DFT results

ScCs<sub>3</sub>Se<sub>3</sub> (space group P2<sub>1</sub>/c)
functional: HSE06 hybrid DFT
computed E<sub>g</sub>^dir: 3.36 eV
bandgap calculated with spin–orbit coupling (SOC): 3.20 eV

Mo<sub>3</sub>Nd<sub>2</sub>O<sub>12</sub> (space group Pbcn)
functional: HSE06 hybrid DFT
remark: 4f levels left out
computed E<sub>g</sub>^dir: 5.51 eV
bandgap calculated with spin–orbit coupling (SOC): 5.46 eV

CdIn2GeAs4 (space group I-42m)
functional: HSE06 hybrid DFT
computed E<sub>g</sub>^dir: 0.47 eV
bandgap calculated with spin–orbit coupling (SOC): 0.38 eV

In<sub>8</sub>Te<sub>12</sub>S<sub>3</sub> (space group C2/c)
functional: HSE06 hybrid DFT
computed E<sub>g</sub>^dir: 1.64 eV
bandgap calculated with spin–orbit coupling (SOC): 1.55 eV

alpha-NdB<sub>3</sub>O<sub>6</sub>
functional: HSE06 hybrid DFT
remark: 4f levels left out
computed E<sub>g</sub>^dir: 7.47 eV
bandgap calculated with spin–orbit coupling (SOC): 7.38 eV

Al<sub>2</sub>MgTe<sub>4</sub> (space group I-4)
functional: HSE06 hybrid DFT
computed E<sub>g</sub>^dir: 3.03 eV
bandgap calculated with spin–orbit coupling (SOC): 2.72 eV

U<sub>2</sub>O<sub>5</sub> (space group Pbam)
functional: HSE06 hybrid DFT
computed E<sub>g</sub>^dir: 2.96 eV

Sr<sub>2</sub>CaP<sub>2</sub>O<sub>8</sub> (space group R-3m)
functional: HSE06 hybrid DFT
computed E<sub>g</sub>^dir: 7.58 eV
bandgap calculated with spin–orbit coupling (SOC): 7.40 eV

Al<sub>2</sub>SrS<sub>4</sub> (space group Cccm)
functional: HSE06 hybrid DFT
computed E<sub>g</sub>^dir: 5.02 eV
bandgap calculated with spin–orbit coupling (SOC): 5.00 eV

SrNi4O8 (space group R-3m)
functional: HSE06 hybrid DFT
computed E<sub>g</sub>^dir: 1.58 eV

TaRbCl<sub>6</sub> (space group R-3)
functional: HSE06 hybrid DFT
computed E<sub>g</sub>^dir: 4.00 eV
bandgap calculated with spin–orbit coupling (SOC): 3.88 eV

Zn<sub>2</sub>CuCa<sub>2</sub>As<sub>3</sub> (space group P6<sub>3</sub>/mmc)
functional: HSE06 hybrid DFT
computed E<sub>g</sub>^dir: 0.83 eV
bandgap calculated with spin–orbit coupling (SOC): 0.77 eV

Rb<sub>2</sub>Te<sub>5</sub> (space group C2/m)
functional: HSE06+D3
computed E<sub>g</sub>^dir: 0.89 eV
bandgap calculated with spin–orbit coupling (SOC): 0.62 eV
mass per unit volume: 5.28 g/cc
formation energy with respect to competing phases: -9 meV/atom

Mo<sub>3</sub>ZrMgO<sub>12</sub> (space group Pna2<sub>1</sub>)
functional: HSE06 hybrid DFT
computed E<sub>g</sub>^dir: 5.07 eV
mass per unit volume: 3.20 g/cc
formation energy with respect to competing phases: -24 meV/atom

TiPb<sub>2</sub>O<sub>4</sub> (space group Pnma)
functional: HSE06 hybrid DFT
computed E<sub>g</sub>^dir: 3.97 eV
bandgap calculated with spin–orbit coupling (SOC): 3.27 eV

AlZnRb<sub>2</sub>F<sub>7</sub> (space group Imma)
functional: HSE06 hybrid DFT
computed E<sub>g</sub>^dir: 7.60 eV

Mg2CdO3 (space group P-3m1)
functional: HSE06 hybrid DFT
computed E<sub>g</sub>^dir: 3.81 eV

AlRb<sub>6</sub>Sb<sub>3</sub> (space group P2<sub>1</sub>/m)
functional: HSE06 hybrid DFT
computed E<sub>g</sub>^dir: 1.05 eV

Ta<sub>6</sub>Sr<sub>4</sub>O<sub>19</sub> (space group I23)
functional: HSE06 hybrid DFT
computed E<sub>g</sub>^dir: 3.81 eV
bandgap calculated with spin–orbit coupling (SOC): 3.80 eV

CaAs<sub>2</sub>O<sub>6</sub> (space group P-31m)
functional: HSE06 hybrid DFT
computed E<sub>g</sub>^dir: 6.16 eV
bandgap calculated with spin–orbit coupling (SOC): 5.85 eV
mass per unit volume: 4.60 g/cc
formation energy with respect to competing phases: -69 meV/atom

In<sub>2</sub>AgAsSe<sub>2</sub> (space group I-4m2)
functional: HSE06 hybrid DFT
computed E<sub>g</sub>^dir: 0.54 eV

CaIn2O4 (space group Fd-3m)
functional: HSEsol
computed E<sub>g</sub>^dir: 3.60 eV
mass per unit volume: 5.70 g/cc
formation energy with respect to competing phases: 10 meV/atom
observed: CaIn2O4 (Pnma): band gap = 3.2 eV (powder, approximate, RuO2-loaded photocatalyst)

GaBe<sub>2</sub>CuTe<sub>4</sub> (space group I-4)
functional: HSE06 hybrid DFT
computed E<sub>g</sub>^dir: 1.82 eV
bandgap calculated with spin–orbit coupling (SOC): 1.36 eV
mass per unit volume: 5.54 g/cc
formation energy with respect to competing phases: 14 meV/atom

chalcopyrite-type CuPN<sub>2</sub>
functional: B3LYP
computed E<sub>g</sub>^dir: 4.30 eV
mass per unit volume: 5.14 g/cc
formation energy with respect to competing phases: 27 meV/atom

W<sub>3</sub>HfCs<sub>2</sub>O<sub>12</sub> (space group R-3m)
functional: HSE06 hybrid DFT
computed E<sub>g</sub>^dir: 4.03 eV

AlInAg<sub>2</sub>Te<sub>4</sub> (space group I-4)
functional: HSE06+D3
computed E<sub>g</sub>^dir: 1.68 eV
bandgap calculated with spin–orbit coupling (SOC): 1.45 eV
mass per unit volume: 5.86 g/cc
formation energy with respect to competing phases: 0 meV/atom

In<sub>2</sub>BeSiN<sub>4</sub> (space group I-4)
functional: HSE06 hybrid DFT
computed E<sub>g</sub>^dir: 2.95 eV
bandgap calculated with spin–orbit coupling (SOC): 2.92 eV

Al<sub>2</sub>Zn<sub>3</sub>Se<sub>6</sub> (space group R3)
functional: HSE06 hybrid DFT
computed E<sub>g</sub>^dir: 2.93 eV

gamma-MoNa<sub>2</sub>O<sub>4</sub>
functional: HSE06 hybrid DFT
computed E<sub>g</sub>^dir: 5.86 eV
bandgap calculated with spin–orbit coupling (SOC): 5.83 eV
mass per unit volume: 3.18 g/cc
formation energy with respect to competing phases: 19 meV/atom
observed: MoNa2O4 (Fd-3m): optical gap = 4.57 eV (absorption edge from [F(R)hv]^2 plot, UV-Vis diffuse reflectance), density = 3.5 g/cm³

ScNbO4 (space group C2/m)
functional: HSE06 hybrid DFT
computed E<sub>g</sub>^dir: 5.40 eV
mass per unit volume: 4.11 g/cc
formation energy with respect to competing phases: -50 meV/atom
observed: ScNbO4 (monoclinic wolframite-type, P2/c): band gap = 4.8 eV (powder, UV-vis diffuse reflectance)

SnIn<sub>2</sub>S (space group I-42d)
functional: HSE06 hybrid DFT
computed E<sub>g</sub>^dir: 0.29 eV

Mg<sub>2</sub>SCl<sub>2</sub> (space group P-3m1)
functional: HSE06 hybrid DFT
computed E<sub>g</sub>^dir: 5.40 eV